| Compound | Symmetry | System | Theory | Remark | Result | expt. |
|---|---|---|---|---|---|---|
| MoWTaS6 | Cm, No. 8 | neutral missing S atom (site 3 of 6), supercell of 27 atoms | rev-vdW-DF2 | doubtful | density of states within about 0.4 eV of the Fermi energy 0.336 states/eV per atom | - |
| NbTaP2 | P-6m2, No. 187 | - | DFT (LDA) | - | density of states within about 0.4 eV of the Fermi energy 0.253 states/eV per atom | - |
| B2 ruthenium monosilicide | - | Ga atom occupying a Si lattice site, 1/16 substitution | PW91 | - | density of states within about 0.4 eV of the Fermi energy 0.153 states/eV per atom | - |
| MoTaC2 | P-6m2, No. 187 | - | rSCAN | - | density of states within about 0.4 eV of the Fermi energy 0.480 states/eV per atom | - |
| CuCaP | P6_3/mmc, No. 194 | Zn atom occupying a Cu lattice site, 1/8 substitution | DFT (LDA) | doubtful | density of states within about 0.4 eV of the Fermi energy 0.239 states/eV per atom | - |
| Ni2MoFe2 | C2/m, No. 12 | - | DFT-PBEsol | - | density of states within about 0.4 eV of the Fermi energy 1.049 states/eV per atom; spin polarization near the Fermi level -21.62 %; maximum site-projected spin moment 2.307 Bohr magnetons | - |
| pyrolusite (manganese(IV) oxide) | - | - | DFT-PBE | - | density of states within about 0.4 eV of the Fermi energy 0.237 states/eV per atom; maximum site-projected spin moment 2.463 Bohr magnetons | ordered moment = 2.34 μB (for Mn) |
| Al5Cu2Ag5 | P3m1, No. 156 | - | DFT (LDA) | - | density of states within about 0.4 eV of the Fermi energy 0.355 states/eV per atom | - |
| WNbSe4 | P-6m2, No. 187 | Bi atom occupying a Se lattice site (next to 3 Nb), Bi doping level: 6.25% | LAK | - | density of states within about 0.4 eV of the Fermi energy 0.300 states/eV per atom | - |
| Al2AgNiRu | I4mm, No. 107 | - | DFT-PBE | - | density of states within about 0.4 eV of the Fermi energy 0.520 states/eV per atom | - |
| thiospinel copper cobalt sulfide | - | - | DFT-PBE | - | density of states within about 0.4 eV of the Fermi energy 0.488 states/eV per atom | - |
| NiCo3Si8 | Pm-3m, No. 221 | Ge atom occupying a Si lattice site, 1/16 substitution | revPBE | - | density of states within about 0.4 eV of the Fermi energy 0.276 states/eV per atom | - |
| MoNbS4 | P-6m2, No. 187 | (0001) biaxial strain, ε∥ = +3% | rVV10 | - | density of states within about 0.4 eV of the Fermi energy 0.379 states/eV per atom | - |
| Ti4Ge3Si5 | C2, No. 5 | Sb atom occupying a Ge lattice site (site 2 of 3), 1/9 substitution | DFT-PBEsol | - | density of states within about 0.4 eV of the Fermi energy 0.345 states/eV per atom | - |
| CuCoAl2 | P4/mmm, No. 123 | - | DFT-r2SCAN | - | density of states within about 0.4 eV of the Fermi energy 0.417 states/eV per atom | - |
| Pt2AgZn | Pmmm | Mg substituting for Ag, under +1% of biaxial strain in the (100) plane ({100} on the underlying tetragonal axes), 1 in 8 | DFT-PBEsol | - | density of states within about 0.4 eV of the Fermi energy 0.357 states/eV per atom | - |
| ZrTiCN | R3m, No. 160 | - | TPSS | - | density of states within about 0.4 eV of the Fermi energy 0.297 states/eV per atom | - |
| CdSn5O6 | Pmm2 | - | r2SCAN+D3(BJ) | - | density of states within about 0.4 eV of the Fermi energy 0.111 states/eV per atom | - |
| Ni3PtSi4 | Pm, No. 6 | - | DFT-PBEsol | - | density of states within about 0.4 eV of the Fermi energy 0.283 states/eV per atom | - |
| Pd5Ca | P6/mmm, No. 191 | Cd atom occupying a Ca lattice site, 1/6 substitution | DFT-PBEsol | - | density of states within about 0.4 eV of the Fermi energy 0.830 states/eV per atom | - |
| WNbSe3Te | P3m1, No. 156 | In atom occupying a Nb lattice site, 1/4 substitution | PBE+D3(BJ) | doubtful: the average over energy may be far from the value at the Fermi level itself, and can even change the other way | density of states within about 0.4 eV of the Fermi energy 0.341 states/eV per atom | - |
| B2 AgSc | - | - | DFT-r2SCAN | - | density of states within about 0.4 eV of the Fermi energy 0.836 states/eV per atom | - |
| ZrWS4 | P-6m2, No. 187 | - | GFN1-xTB (tight binding) | doubtful: it relaxed to a cell whose proportions differ from the given one's by over 8% | density of states within about 0.4 eV of the Fermi energy 0.309 states/eV per atom | - |
| WHfN2 | P3, No. 143 | neutral missing W atom (site 3 of 3), supercell of 36 atoms | DFT-r2SCAN | - | density of states within about 0.4 eV of the Fermi energy 0.213 states/eV per atom | - |